Calculated properties

InGa2AlAs4 (Cm) | HSE06@PBE | calculated minimum direct band gap 1.108 eV
tantalum dioxide bromide (#123) | GW (G0W0 from PBE) | calculated minimum direct band gap 3.051 eV
cubic SrTiO3 (Pm-3m) | HSE06 hybrid DFT | calculated minimum direct band gap 3.777 eV [measured: smallest direct gap = 3.85 eV (spectroscopic ellipsometry at room temperature)]
SrCd3F8 (Pm-3m), at 6 GPa | GGA-PBEsol | calculated minimum direct band gap 3.651 eV
ordered Ta0.25Nb0.75N (#25), 1.5 GPa | HSE06 hybrid DFT | calculated minimum direct band gap 1.242 eV
TiGeC2 (#186), 6 GPa | HSE06 hybrid DFT | calculated minimum direct band gap 2.204 eV
NaLaSn2O6 (#225), 10 GPa | r2SCAN meta-GGA | calculated minimum direct band gap 3.230 eV
WSSe (#164) | rVV10 | calculated minimum direct band gap 1.614 eV [measured: WSSe (alloy, P63/mmc): optical gap = 1.77 eV (1 layer, micro-photoluminescence peak)]
Mg2AsBr (#160) | GW (G0W0 from PBE) | calculated minimum direct band gap 0.988 eV
GeHfO4 (#113) | GGA-PBE | calculated minimum direct band gap 2.130 eV
In3Al4P3As4 (#160), 1.5 GPa | GGA-PBEsol | calculated minimum direct band gap 0.900 eV
anatase titanium(IV) oxide (#141) | LDA+U | calculated minimum direct band gap 2.918 eV [measured: smallest direct gap = 3.5 eV (anatase)]
W2Mo2S3Se5 (#156) | HSE06@PBE | calculated minimum direct band gap 1.655 eV
ordered Sn0.125Ge0.125Si0.75 (#111), 3 GPa | GGA-PBE (remark: doubtful: the gap is so narrow that the bands may be crossed or inverted) | calculated minimum direct band gap 0.079 eV
Sr2ZrSnO6 (#12), (001) biaxial strain, ε = +0.75% | HSE06@PBE | calculated minimum direct band gap 5.480 eV
FeGaO3 (R32), at 4 GPa | GGA-PBEsol | calculated minimum direct band gap 0.775 eV [measured: FeGaO3 (rhombohedral, R3c): band gap = 2.26 eV (film, nanostructure, UV-vis absorption)]
YScCl6 (R3) | revPBE | calculated minimum direct band gap 4.071 eV
ordered W0.5Mo0.5O3 (#38), (001) biaxial strain, ε = +2% | revPBE | calculated minimum direct band gap 1.325 eV
γ-indium(II) selenide, +1.6% uniaxial deformation along [11-20], cell otherwise fixed | DFT-LDA (remark: doubtful: the gap is so narrow that the bands may be crossed or inverted) | calculated minimum direct band gap 0.084 eV [measured: unstrained InSe (rhombohedral, R3m): smallest direct gap = 1.35 eV]
ferroelectric rubidium dihydrogen orthophosphate | PBE+D3(BJ) | calculated minimum direct band gap 5.184 eV
rock-salt rubidium bromide, uniaxially strained by -3% along [001] | GGA-PBEsol | calculated minimum direct band gap 4.212 eV [measured: unstrained RbBr (rock salt, Fm-3m): band gap = 7.2 eV (mostly low-temperature values)]
Ga2Al2GeO8 (#12) | GGA-PBE | calculated minimum direct band gap 3.047 eV
monoclinic wolframite scandium orthoniobate, (001) biaxial strain, ε = -1% | GGA-PBEsol | calculated minimum direct band gap 3.591 eV [measured: unstrained ScNbO4 (monoclinic wolframite-type, P2/c): band gap = 4.8 eV (powder, UV-vis diffuse reflectance)]
carborundum (#156), (10-10) biaxial strain, ε = -1.2% | GW (G0W0 from PBEsol) | calculated minimum direct band gap 3.758 eV [measured: unstrained SiC (3C, F-43m): smallest direct gap = 6.0 eV (298 K)]
lithium aluminum disulfide (#156) | GW (G0W0 from PBE) | calculated minimum direct band gap 3.221 eV
WZ indium monophosphide | RPBE | calculated minimum direct band gap 0.854 eV [measured: InP (P63mc): band gap = 1.42 eV (nanostructure, 300 K, photoluminescence)]
Hf3Ge3N8 (#146) | GGA-PBE | calculated minimum direct band gap 1.262 eV
beta-Si3N4 (P63/m) | GGA-PBEsol | calculated minimum direct band gap 4.412 eV [measured: Si3N4 (Fd-3m): band gap = 4.85 eV (powder, soft X-ray emission and absorption)]
TiSiC2 (#186) | PBE0 | calculated minimum direct band gap 2.743 eV
tungsten(IV) oxide, freestanding sheet | GGA-PBEsol | calculated minimum direct band gap 1.941 eV
In4YSc3N8 (#156) | HSEsol | calculated minimum direct band gap 1.877 eV
alpha-quartz-type gallium(III) arsenate | PBE+D3(BJ) | calculated minimum direct band gap 3.183 eV